First-principles data

Calculations on rock salt NaF [Fm-3m] with the RPA on the volume (on PBEsol's orbitals) yield a V_0 (RPA) of 12.31 Å³ per atom. In experiments on NaF (Fm-3m), the volume is 12.49 Å³/atom (341 K, diffraction).
Calculations on CsSrSb [P4/nmm] with the RPA on the volume (on PBEsol's orbitals) yield a V_0 (RPA) of 46.66 Å³ per atom.
Calculations on Na2 O10 Si3 Te1 [P-1] with the RPA on the volume (on PBEsol's orbitals) yield a V_0 (RPA) of 10.57 Å³ per atom.
With the RPA on the volume (on PBEsol's orbitals), we obtain for Zn3VSiN5 [P21] a V_0 (RPA) of 11.21 Å³ per atom.
Calculations on N2 Ti1 Zn1 [Pna21] with the RPA on the volume (on PBEsol's orbitals) yield a V_0 (RPA) of 12.18 Å³ per atom.
Calculations on half-Heusler TiCoSb with the RPA on the volume (on PBEsol's orbitals) yield a V_0 (RPA) of 16.88 Å³ per atom.
Calculations on Cs1 Fr1 Se2 [P-62m] with the RPA on the volume (on PBEsol's orbitals) yield a V_0 (RPA) of 45.26 Å³ per atom.
With the RPA on the volume (on PBEsol's orbitals), we obtain for wurtzite LiF a V_0 (RPA) of 10.01 Å³ per atom. Measurements on LiF (Fm-3m) find a volume of 8.17 Å³/atom (diffraction).
With the RPA on the volume (on PBEsol's orbitals), we obtain for Br4 Li2 Mg1 [Cmmm] a V_0 (RPA) of 22.89 Å³ per atom.
With the RPA on the volume (on PBEsol's orbitals), we obtain for NaBi(BO3)2 [R-3] a V_0 (RPA) of 11.35 Å³ per atom.
With the RPA on the volume (on PBE's orbitals), we obtain for Rb2PbF6 [P-3m1] a V_0 (RPA) of 17.39 Å³ per atom.
With the RPA on the volume (on PBEsol's orbitals), we obtain for hexagonal La2O3 [P-3m1] a V_0 (RPA) of 16.41 Å³ per atom. Measurements on La2O3 (Ia-3) find a volume of 18.62 Å³/atom (diffraction).